DFT results

| Formula | Symmetry | Functional | Volume [Å³ per atom] | observed |
|---|---|---|---|---|
| SiC | No. 156 | rev-vdW-DF2 | 11.1 | SiC (R3m): volume = 10.33 Å³/atom (diffraction) |